Crystal	Space group	System	Method	Remark	Theoretical band gap [eV]	lab value
monoclinic ordered Al$_{0.75}$Ga$_{0.25}$N	C2/m, #12	under 6 GPa	mBJ	-	4.49	Al0.75Ga0.25N (alloy, P63mc): band gap = 5.2 eV (film, doped, 295 K, photoluminescence)
ScAlSb2	P3m1	at 4 GPa	GW (G₀W₀@PBEsol)	-	1.54	-
orthorhombic BPO$_{4}$ (boron phosphate)	I222, #23	+3% uniaxial deformation along [100], cell otherwise fixed	HSE06@PBE	-	7.58	-
rhombohedral Ni$_{2}$Al$_{5}$	R$\bar{3}$m, #166	(0001) biaxial strain, ε = +1.6%	PBE	-	0.00	-
tetragonal Ba$_{3}$ZrHf$_{2}$O$_{9}$	P4/mmm, #123	(001) biaxial strain, ε = -0.5%	HSE06@PBE	-	5.26	-
NbWTe4	-	two-dimensional crystal	revPBE	-	0.00	-
rhombohedral ordered Mg$_{0.5}$Cd$_{0.5}$S	R3m, #160	(10$\bar{1}$0) biaxial strain, ε = -1.5%	HSE06@PBE	-	2.88	-
orthorhombic Na$_{2}$NiAs$_{2}$	Cmcm, #63	-	PW91	-	0.00	-
GeSi3O8	Immm	+1.5% shear strain between [010] and [001]	r²SCAN	-	4.17	-
Ru4GeSi3	R3	-	PBEsol	-	0.19	-
ordered Zr$_{0.5}$Hf$_{0.5}$PCl	-	free-standing 2D crystal	HSE06	-	2.87	-
Hg	P63/mmc	-	LDA	-	0.00	Hg (solid, R-3m): band gap = 0 eV (a metal, no gap)
tetragonal ScNbO$_{4}$ (scandium niobate)	P$\bar{4}$m2, #115	under 9 GPa	PBE0	-	3.99	ScNbO4 (P2/c): optical gap = 4.8 eV (from a fit with excitons, not a Tauc plot, at room temperature, by diffuse reflectance, on a powder)
ScIn3O6	R-3	-	HSE06	-	3.37	-
orthorhombic AlB$_{3}$N$_{2}$As$_{2}$	Imm2, #44	-	r2SCAN+rVV10	-	0.30	-
rutile HfO2	P42/mnm	-	GLLB-SC	-	6.87	HfO2 (phase not stated): band gap = 5.6 eV
B1 silver fluoride	-	+2.4% [001] uniaxial strain	PBEsol	-	0.00	unstrained AgF (Fm-3m): band gap = 2.8 eV
3R-molybdenum diselenide	R3m, #160	-3% (0001) biaxial strain, out-of-plane dimension fixed	GFN1-xTB (tight binding)	doubtful: it relaxed to a cell whose proportions differ from the given one's by over 8%	1.05	MoSe2 (R3m): optical gap = 1.54 eV (nanostructure, 1 layer, photoluminescence)
SrAl2TiO6	P4/mmm	-	HSE06	-	1.30	-
trigonal LiCaAlF$_{6}$ (LiCAF)	P$\bar{3}$1c, #163	+2% (0001) biaxial strain, out-of-plane dimension fixed	GLLB-SC	-	13.31	unstrained LiCaAlF6 (P-31c): optical gap = 10.7 eV (optical absorption edge)
Ga3Al2N2Sb3	Cm	-	PBEsol	-	0.00	-
orthorhombic Ca$_{2}$SnO$_{4}$ (calcium orthostannate)	Pbam, #55	-1.5% [001] uniaxial strain	vdW-DF-cx	-	2.80	unstrained Ca2SnO4 (Pbam): band gap = 5.05 eV
tetragonal LiSbHf$_{2}$O$_{6}$	I$\bar{4}$2m, #121	under 8 GPa	PBEsol	-	1.76	-
monoclinic InGaAlP$_{3}$	Cm, #8	+1% [010] uniaxial strain	PBEsol	-	1.44	-
tetragonal Cu$_{2}$Cd$_{2}$N	P4/mmm, #123	under 1.5 GPa	r²SCAN	-	0.00	-
monoclinic FePtNi$_{2}$	C2/m, #12	-	LAK	-	0.00	-
rock-salt indium nitride	Fm$\bar{3}$m, #225	-	LDA	-	0.23	InN (phase not stated): band gap = 0.7 eV (approximate, revised value)
RbBe2BO3F2	R32	-	HSE06@PBE	-	7.66	optical gap = 8.18 eV (UV absorption edge)
monoclinic ordered Sn$_{0.75}$Ge$_{0.25}$Se$_{2}$	P2/m, #10	-	PBE+D3(BJ)	doubtful: the gap is so narrow that the bands may be crossed or inverted	0.11	-
tetragonal Ba$_{2}$RuNbO$_{6}$	P4/mmm, #123	+3% uniaxial deformation along [110], cell otherwise fixed	HSE03	-	0.00	-
tetragonal In$_{2}$AlP$_{2}$As	I$\bar{4}$m2, #119	-	LDA	-	0.84	-
monoclinic GeSi$_{2}$N$_{4}$	Pm, #6	(001) biaxial strain, ε = +2.4%	GFN1-xTB (tight binding)	-	3.54	-